Computed values

Ta3Ru4Cu (Pmmm)
functional: DFT-r2SCAN
atomic volume: 15.0 Å³ per atom

Ga4SnSb2Se (I-4)
functional: a search for surface states (r2SCAN+rVV10)
remark: may differ on a face or cut of like energy; a narrow gap among heavy atoms, without spin-orbit coupling
calculated energy range of the band gap covered by surface states: 0.00 eV
calculated extent of occupied surface states into the band gap: 0.00 eV
calculated extension of empty surface states into the gap from the conduction band edge: 0.00 eV

NiSi64 (R-3m), interstitial nitrogen atom
functional: the study of a defect (r2SCAN, against HSE06's band edges)
mid-gap defect formation energy in the most favourable chemical-potential limit: 2.68 eV
interstitial formation energy at mid-gap (elemental reference): 0.44 eV

Mn4FeGe (Cmmm), (001) face
functional: DFT-r2SCAN
surface formation energy: 1.59 J/m^2

LaB6 (lanthanum hexaboride) (Pm-3m)
functional: r2SCAN+rVV10
atomic volume: 10.2 Å³ per atom
expt.: volume 10.26 Å³/atom (diffraction)

Y2Hf2N3 (C2/m), (31-1) surface
functional: DFT-r2SCAN
surface formation energy: 1.32 J/m^2

Mn9Co4Ga11 (C2/m)
functional: DFT-r2SCAN
atomic volume: 13.8 Å³ per atom

ScPd2Au (Pmmn), (021) surface
functional: r2SCAN+rVV10
work function: 4.20 eV

Na2NiF4 (Pbam)
functional: DFT-HSE06
atomic volume: 12.1 Å³ per atom

Hf8ON2 (C2/m), (111) face
functional: r2SCAN+rVV10
work function: 3.42 eV

Nb4WSe10 (Cmcm), (001) face, slab: large
functional: the study of adsorption in HSE06+D4 (starting from r2SCAN+rVV10's structures)
energy of adsorption of CO from the D4-corrected HSE06 hybrid functional: -0.13 eV

La2IrCu3 (R-3m), (10-17) face
functional: DFT-r2SCAN
work function: 2.75 eV

Zn24InGa23O24N24 (Cm)
functional: DFT-r2SCAN
ρ_calc: 5.89 g cm⁻³
decomposition energy (negative if stable): 77 meV/atom
cohesive energy of the solid: 4.05 eV per atom

V3C (Cmcm)
functional: a learned potential, on slabs that it relaxed and DFT didn't
mean surface energy γ of the equilibrium morphology (slabs relaxed by ML force field, not by DFT): 3.25 J/m^2
percentage area of the dominant form in the equilibrium habit, from slabs optimised with a machine-learned interatomic potential and not DFT: 13 %
equilibrium morphology flatness from MLFF-optimised slabs without DFT re-optimisation: 1.187
equilibrium morphology elongation (slabs optimised with an ML potential, not with DFT): 1.03
Wulff shape sphericity (MLIP-relaxed slabs, no DFT relaxation): 0.97

ScRuB2 (Pnma), (210) face
functional: DFT-r2SCAN
surface formation energy: 2.45 J/m^2

Cu3TaTeSe2S (Cm)
functional: DFT-r2SCAN
magnetic moment per atom: 0.00 μB/atom

Pt8Ga7Sn8Te (F-43m)
functional: DFT-r2SCAN
magnetic moment per atom: 0.00 μB/atom

MgTi3N4 (C2/m), neutral N vacancy, N-rich
functional: DFT-r2SCAN
defect formation energy: 3.39 eV

Na3BiO4 (P2/c)
functional: DFT-r2SCAN
calculated bandgap: 1.65 eV
expt.: band gap 2.61 eV (monoclinic, powder)

BaSe3 (P-421m)
functional: r2SCAN+rVV10, averaged at 300 K
direction-averaged hole mass: 2.03 m_0

Ti2Ta4Nb5 (P-1)
functional: r2SCAN+rVV10
magnetic moment per atom: 0.00 μB/atom

Ru4AlGe3 (P4/mmm)
functional: DFT-r2SCAN
shear elastic modulus: 65 GPa
elastic modulus: 179 GPa

Sr24Hf5SnO36 (P-3)
functional: r2SCAN0
ρ_calc: 6.02 g cm⁻³
decomposition energy (negative if stable): 63 meV/atom

K2MnO4 (Pnma)
functional: DFT-r2SCAN
ρ_calc: 2.86 g cm⁻³
decomposition energy (negative if stable): -30 meV/atom
cohesive energy of the solid: 4.15 eV per atom
expt.: density 2.8 g/cm³ (296 K)

CuIn2AsTe2 (I-4m2), neutral tellurium-site vacancy
functional: r2SCAN+rVV10
vacancy-induced change in total magnetic moment: 0.00 μ_B

RuCuGe24Si32P6 (P1)
functional: r2SCANh
magnetic moment per atom: 0.00 μB/atom

La2Ga4O9 (Pbam), (021) face
functional: DFT-r2SCAN
remark: perhaps lowered by a distortion
surface formation energy: 0.99 J/m^2

Sr2Zr3O8 (C2/m)
functional: DFT-HSE06
calculated bandgap: 5.51 eV

Mg3Hg12RuS16 (I-43m), (301) face
functional: DFT-r2SCAN
remark: perhaps lowered by a distortion
surface formation energy: 0.34 J/m^2

Hf15RuGe16 (Cm)
functional: DFT-r2SCAN
atomic volume: 18.0 Å³ per atom

ordered In0.75Al0.25P (I-42m)
functional: r2SCAN+rVV10
bulk modulus B0: 76 GPa

wurtzite BeO (P63mc)
functional: HSEsol
magnetic moment per atom: 0.00 μB/atom